Computed values

According to GGA-PBE, NaAgLi2Se2 in P-4m2 has a density of 3.888 g/cm³, a mean distance to the nearest neighbour of 2.750 Å, a mean distance from Na to its 4 nearest neighbours of 2.786 Å and a mean distance from Ag to its 4 nearest neighbours of 2.732 Å.
At the PBE+D3(BJ) level, a sheet of PTeAsSe2 in Cm (2 layers) (remark: doubtful) shows an electron affinity of 4.36 eV.
According to r²SCAN+rVV10, a neutral I vacancy in FeI2 in P-3m1 (24-atom cell) has a density of states within about 0.4 eV of the Fermi level of 0.548 states/eV per atom, a spin polarisation near the Fermi level of -39.61 %, a net spin moment of the cell of 0.760 μB and a largest spin moment on one atom of 3.481 μB.
According to PBE+D3(BJ), SnPtS4 in P2/m, monoclinic (remark: without LO-TO splitting) has a highest zone-center phonon of 333 cm-1.
At the GGA-PBE level, a neutral Al vacancy (site 4 of 5) in ordered Ga0.5Al2.5N2As in P3m1, trigonal (supercell of 36 atoms) shows a density of states within about 0.4 eV of the Fermi level of 0.165 states/eV per atom.
According to GGA-PBE, In incorporated on the Zn sublattice in ZnS in P3m1, trigonal (sublattice concentration 1/18) (remark: doubtful) has a net spin moment of the cell of 0.926 μB.
According to DFT-LDA, the ordered In0.4Ga0.4Al0.2As (11-20) surface in R3m, rhombohedral (6.3 Å slab) has an ionization potential of 5.23 eV.
At the PET-OMAD-S (machine-learned potential) level, the fluorite-type Al2Cu (110) surface (10.1 Å slab) shows a surface energy of 1.42 J/m2.
At the HSE06@PBE level, 2H beta-GaSe shows a calculated band gap of 1.60 eV. When GaSe (P63/mmc) is measured, the band gap is 2.0 eV.
According to GGA-PBEsol, ScTaFe2 in Fm-3m, cubic (remark: doubtful) has a density of states within about 0.2 eV of the Fermi level of 0.296 states/eV per atom and a mean Fermi velocity of 2.527 10⁵ m/s.
At the GGA-PBE level, the (11-20) surface of ZrTiGe2 in P-6m2 (4.0 Å film) shows a work function of 4.09 eV.
According to MS2, BiSeBr in Pnma, orthorhombic has a formation energy of -0.59 eV/atom.
According to GGA-PBE, the In2NP (11-20) surface in P3m1, trigonal (3.9 Å slab) has a mean distance to the nearest neighbour of 2.178 Å, a distance between the film's outermost nuclei of 3.024 Å and a shortest distance between two atoms of 2.068 Å.
At the GGA-PBE level, a neutral Te-on-Pb antisite (next to 2 Se and 4 Te) in ordered PbSn2Se1.5Te1.5 in P2/m, monoclinic (supercell of 24 atoms) shows a calculated gap between filled and empty levels of 0.000 eV.
According to r²SCAN, the Sn4As3 (10-11) surface in R-3m, rhombohedral (3.6 Å slab) (remark: doubtful: it includes the strain energy of another functional's geometry) has a surface energy of 0.55 J/m2.
At the PW91 level, the (001) surface of B20 MnSi in P213 (6.8 Å film) (remark: doubtful: it includes the strain energy of another functional's geometry) shows a surface energy of 2.00 J/m2.
According to DFT-LDA, the LiGaO2 (001) surface in I41/amd, tetragonal (6.4 Å slab) has an electron affinity of 4.71 eV.
At the SCAN level, the ordered Hf0.5Ti0.5O2 (110) surface in I41md, tetragonal (9.4 Å slab) shows an ionization potential of 8.00 eV.
According to GGA-PBEsol, the Pb2SnSe3 (11-20) surface in P-3m1, trigonal (10.7 Å slab) has a surface energy of 0.49 J/m2.
At the MACE-MPA-0+D3(BJ) (machine-learned potential) level, InGaAl2O6 in Cm shows a transverse speed of sound in a polycrystal of 3.193 km/s and an elastic Debye temperature of 481.8 K.
At the r²SCAN level, Mn substituting for Sn (site 2 of 2) in SnGe2 in P3m1 (1 in 8) (remark: doubtful: it includes the strain energy of another functional's geometry) shows a substitution energy of 1.01 eV.
According to HSE, the diamond-cubic Ge (110) surface in Fd-3m, cubic (H-terminated 18.3 Å slab) has a calculated band gap of 0.93 eV.
At the DFT-LDA level, the (001) surface of FeAsS in P21/c (10.5 Å film) (remark: doubtful) shows a work function of 5.05 eV.
According to MACE-MPA-0+D3(BJ) (machine-learned potential), an isolated sheet of 10H-PbI2 in P3m1, trigonal (1-layer) has a cleavage energy of 0.19 J/m2.
According to SevenNet-0 (machine-learned potential), ordered Ba0.5Ca0.5TiO3 in P4mm, tetragonal has a volume of 12.9 Å³/atom.
At the GGA-PBEsol level, rhombohedral BN shows an electron effective mass of 0.50 m_e.
At the GGA-PBEsol level, CoNi4Cu in Cm, monoclinic (remark: doubtful: it includes the strain energy of another functional's geometry) shows a formation energy of 0.06 eV/atom.
At the PET-MAD-S 1.6 (machine-learned potential) level, Ge incorporated on the Al sublattice in C15 CaAl2 (sublattice concentration 1/16) shows a substitution energy of -0.27 eV.
According to WC, the ordered GeSe0.5Te0.5 (010) surface in Cm, monoclinic (6.1 Å slab) has an electron affinity of 4.23 eV.
According to HSE06@PBE, CdI2-type HfS2 has a calculated smallest direct gap of 2.931 eV.
At the Stillinger-Weber (force field) level, ordered Hg0.6Zn0.4Te in Imm2, orthorhombic shows a bulk modulus of 47 GPa.
At the PET-MAD-S 1.6 (machine-learned potential) level, the hexagonal NbSi2 (0001) surface (8.8 Å slab) shows a surface energy of 2.25 J/m2.